Simulation summary

Q: What does r²SCAN give for the lithium calcium nitride LiCaN (No. 189)?
A: The enthalpy of formation is -0.70 eV/atom.
As measured, LiCaN (Pnma) has a formation enthalpy of -217 kJ/mol (powder, high-temperature oxide melt drop solution calorimetry).